Formula  Space group  System  Method  Result  experiment
tetragonal RbCu₂SiS₂F₃  P4̄, tetragonal  (001)-oriented surface  DFT-r2SCAN  surface energy 0.02 J/m2  -
9R Li  -  -  DFT-r2SCAN  volume 21.1 Å³/atom  volume = 21.06 Å³/atom (20 K, diffraction)
monoclinic SrIr₂O₄  P2₁/m, monoclinic  -  DFT-HSE06  calculated band gap 3.20 eV  -
hexagonal Ti₂NbB₆  P6/mmm, hexagonal  -  DFT-r2SCAN  volume 8.8 Å³/atom  -
monoclinic Cu₂HfTe₃  C2/m, monoclinic  temperature: 600, bands: hse06, carriers: holes, doping: 19  phonons at Γ and the response to a field (r2SCAN+rVV10)  static permittivity, as AMSET was given it 18.5; polar phonon's effective energy 18 meV  -
tetragonal ordered Mg₀.₂Cd₀.₈S  I4̄, tetragonal  -  DFT-r2SCAN  electronic permittivity by r2SCAN 5.04  -
Zn2VN3  Cmc21  temperature: 300, carriers: electrons, doping: 19  r2SCAN's bands with HSE06's correction to the gap (without spin-orbit coupling)  calculated band gap of the bands used 2.35 eV  -
rhombohedral CaCoO₂  R3̄m, rhombohedral  -  DFT-HSE06  calculated least direct gap 4.21 eV  -
tetragonal Pt₃SeS₂  P4₂/mmc, tetragonal  temperature: 900, bands: hse06, carriers: holes, doping: 19  r2SCAN's bands fitted to HSE06's (with spin-orbit coupling)  band gap of the bands used, in HSE06 with spin-orbit coupling 1.43 eV  -
KSbO3  R-3  temperature: 300  Boltzmann equation in the hybrid HSE06  mean lattice thermal conductivity at 300 K by the Boltzmann equation in HSE06 6.44 W/(m K); lattice thermal conductivity in its worst direction at 300 K by the Boltzmann equation in HSE06 2.38 W/(m K); ratio of the best direction's lattice thermal conductivity to the worst's at 300 K by the Boltzmann equation in HSE06 3.56; mean width of the phonons, as a share of their frequency, at 300 K by the Boltzmann equation in HSE06 1.68 %; share of the lattice thermal conductivity that is tunnelling between modes at 300 K by the Boltzmann equation in HSE06 3.14 %  -
In2Al3As5  Imm2  -  r2SCANh  electronic permittivity 9.00; lowest optical vibration at Γ 54 cm⁻¹; highest vibration at Γ, with the longitudinal shift 381 cm⁻¹  -
RbBa4(AsO4)3  P63  -  r2SCAN0, of the electrons alone, at long wavelengths  refractive index 1.618; birefringence 0.003  -
orthorhombic ZnTeO₄  Cmmm, orthorhombic  -  DFT-r2SCAN  density 6.28 g/cm³; energy above competing phases 26 meV/atom; cohesive energy 3.74 eV/atom  -
orthorhombic Mg₆NbO₈  Cmme, orthorhombic  -  DFT-r2SCAN  energy of formation -2.90 eV/atom  -
hexagonal LiWN₂  P6₃/mmc, hexagonal  (0001)-oriented surface  DFT-r2SCAN  surface energy 1.05 J/m2  -
luzonite-type In₀.₂₅Ga₀.₇₅N  -  -  DFT-r2SCAN  energy of formation -0.46 eV/atom  -